DFT results

1. Cu2CdSnSeTe3 in Cm, -3% [100] uniaxial strain: HSE12s calculated band-gap energy 0.64 eV
2. Heusler MnCo2Si in Fm-3m: DFT-PBEsol elastic stiffness constant C12 192.8 GPa, elastic stiffness constant C44 159.7 GPa, maximum atom-resolved spin moment 2.932 Bohr magnetons, ν (Hill average) 0.289, aggregate compressional wave velocity VP 7.227 km s⁻¹, aggregate shear-wave velocity VS 3.934 km s⁻¹ [observed: ordered moment 3.57 μB (Heusler, for Mn)]
3. SrMg5P4 in P-3m1: MACE-MPA-0 (machine-learned potential) cell volume per atom 21.3 A^3/atom
4. Ba2CoZnO2S2 in P3m1, ε_biax = +1.2% in the (0001) plane: DFT-r2SCAN relative change in the (0001) interplanar spacing -1.125 %
5. PtPd2NiGe4 in Pm: SOGGA cell volume per atom 15.1 A^3/atom
6. WMoSSe3 in Pm: GFN1-xTB (tight binding) (remark: doubtful: it relaxed to a cell whose proportions differ from the given one's by over 8%) mh* (harmonic average over directions) 1.078 m_e
7. InAlGe2O7 in C2/m: DFT-PBEsol cell volume per atom 11.6 A^3/atom
8. In3Al5P6As2 in R3m: DFT-PBEsol mh* (harmonic average over directions) 0.269 m_e
9. PbZrO3 in Amm2, +4.5% shear strain between [100] and [010]: EV93 me* 0.40 m_e
10. In2Al3N5 in C2/m: DFT-r2SCAN minimum first-shell coordination distance d_min of Al 1.979 angstrom, maximum first-shell Al–neighbour separation r_max 2.289 angstrom
11. K2NiF4-type dicalcium germanate, ε_biax = -0.75% in the (001) plane: DFT-PBEsol cell volume per atom 11.5 A^3/atom [observed: unstrained Ca2GeO4 (Pnma): volume 14.46 Å³/atom (295 K, diffraction)]
12. 1T-niobium(IV) telluride in P-3m1, -2.4% [11-20] uniaxial strain, lateral dimensions fixed: r²SCAN+D3(BJ) DOS within ~0.2 eV of EF 0.612 states/eV per atom, ⟨vF⟩ 4.736 10⁵ m/s, total energy per atom referenced to zero strain 5.406 meV per atom, tension-positive uniaxial stress -2.777 GPa
13. Ta4ReTe10 in Cm: r²SCAN+rVV10 D_calc 9.018 g/cm³, average nearest-neighbor distance ⟨dNN⟩ 2.752 angstrom, unit-cell edge length a 20.24 angstrom, b-axis lattice constant 3.654 angstrom, c lattice constant 10.96 angstrom, conventional unit cell angle β 96.57 °
14. ScBiS3 in R3c: PET-OMAD-S (machine-learned potential) bulk modulus B0 64 GPa
15. Ag2Al in Cmmm, -0.5% uniaxial strain along [010]: SevenNet-l3i5 (machine-learned potential) total energy per atom referenced to zero strain 0.052 meV per atom, tension-positive uniaxial stress -0.198 GPa
16. Hf3Mn2Ag in P4/mmm: HSEsol cell volume per atom 16.7 A^3/atom
17. RuPtCuAl in F-43m: MACE-MPA-0 (machine-learned potential) lowest Γ-point phonon frequency excluding acoustic modes (imaginary reported as negative) 123.9 cm-1
18. Nb5CN4 in R-3m, external pressure of 15 GPa: DFT-r2SCAN dilatation ΔV/V -4.292 %
19. KBe2BO3Cl2 in R32: DFT-r2SCAN D_calc 2.102 g/cm³, average nearest-neighbor distance ⟨dNN⟩ 1.780 angstrom, unit-cell edge length a 4.449 angstrom, c lattice constant 25.84 angstrom, average distance from the Cl site to its first coordination shell 2.100 angstrom
20. SrTaO3 in I4/mcm, +1.5% [110] uniaxial strain, lateral dimensions fixed: WC calculated band-gap energy 0.00 eV
21. MgHfNi4 in F-43m, ε_biax = -1.2% in the (001) plane: DFT-PBEsol cell volume per atom 12.7 A^3/atom
22. YRu in Pm-3m, -2.25% uniaxial strain along [111]: SCAN cell volume per atom 19.2 A^3/atom
23. CO2-III in Cmce: r²SCAN+D3(BJ) total energy with respect to the Pa-3 structure 8.32 meV per atom
24. CuHfN2 in I4_1/amd: DFT-r2SCAN calculated band-gap energy 0.00 eV